Calculated properties

crystal & space group & case & method & remark & result & experimental value \\
\hline
FRb & Fm-3m, cubic & (001) surface, 8.2 Å film & HSE06@PBE & - & electron affinity 0.7 eV & - \\
InSe & I4/mcm & - & GGA-PBEsol & - & lattice constant a 7.926 Å; lattice constant c 6.730 Å; density 6.089 g/cm³; mean distance to the nearest neighbour 2.805 Å; mean distance from In to its 4 nearest neighbours 2.991 Å & InSe (phase not stated): density = 5.55 g/cm³ \\
CuPt-ordered AlInP$_2$ & R3m, rhombohedral & neutral hydrogen interstitial (H$_{i}$), 28-atom cell, from the pure elements & LDA & doubtful: it includes the strain energy of another functional's geometry & defect formation energy 1.5 eV & - \\
Si$_2$TiZr & Pmc2$_1$, orthorhombic & (010) surface, 5.1 Å film & GGA-PBEsol & - & surface energy 2.5 J/m2 & - \\
Mo2SSe3 & P3m1 & Cl substituting for S, 1 in 4 & LDA & - & theoretical widest gap near the Fermi level 0.484 eV; theoretical gap between filled and empty levels 0.000 eV & - \\
Al$_3$GaO$_6$ & Cm, monoclinic & neutral vacant aluminum site (VAl) (site 3 of 3), 30-atom cell, from the pure elements & PBE+D3(BJ) & doubtful: it includes the strain energy of another functional's geometry & defect formation energy 12.5 eV & - \\
Sn2Si2S4Te3Se & - & sheet & HSE & doubtful: this k-mesh is coarse for a metal & work function 4.9 eV & - \\
AsMgNa & P4/nmm, tetragonal & (001) surface, 14.4 Å film & GGA-PBEsol & doubtful: it includes the strain energy of another functional's geometry & surface energy 0.3 J/m2 & - \\
Ga$_2$InP$_3$ & P6$_3$mc, hexagonal & neutral vacant indium site (VIn), 36-atom cell & GGA-PBEsol & doubtful & net spin moment of the cell 0.117 μB; largest spin moment on one atom 0.015 μB & - \\
AuPt$_3$ & Cmmm, orthorhombic & - & GGA-PBEsol & - & density of states within about 0.4 eV of the Fermi level 1.083 states/eV per atom & - \\
Ge$_2$Mn$_6$Sn$_4$Y & P6/mmm, hexagonal & - & GGA-PBE & - & lattice constant a 5.345 Å; lattice constant c 8.701 Å; density 8.011 g/cm³; mean distance to the nearest neighbour 2.653 Å; mean distance from Sn to its 8 nearest neighbours 2.849 Å & a = 5.399, c = 8.68 Å (295 K, powder XRD) \\
PdSn & Pnma & (010) surface, 7.9 Å film & rev-vdW-DF2 & - & surface energy 1.1 J/m2 & - \\
ScAl5N6 & R3 & neutral N vacancy (site 2 of 4), 24-atom cell & LDA & doubtful & net spin moment of the cell 0.421 μB; largest spin moment on one atom 0.110 μB & - \\
15R-SiC & R3m & N substituting for C (site 2 of 5), 1 in 20 & GGA-PBEsol & - & substitution energy -0.4 eV & - \\
TiW & Cmmm, orthorhombic & - & GGA-PBEsol & - & density of states within about 0.2 eV of the Fermi level 1.349 states/eV per atom; mean Fermi velocity 4.147 10⁵ m/s & - \\
Na3Li3Cl4Br2 & C2/m & - & GGA-PBEsol & - & elastic Debye temperature 300.0 K & - \\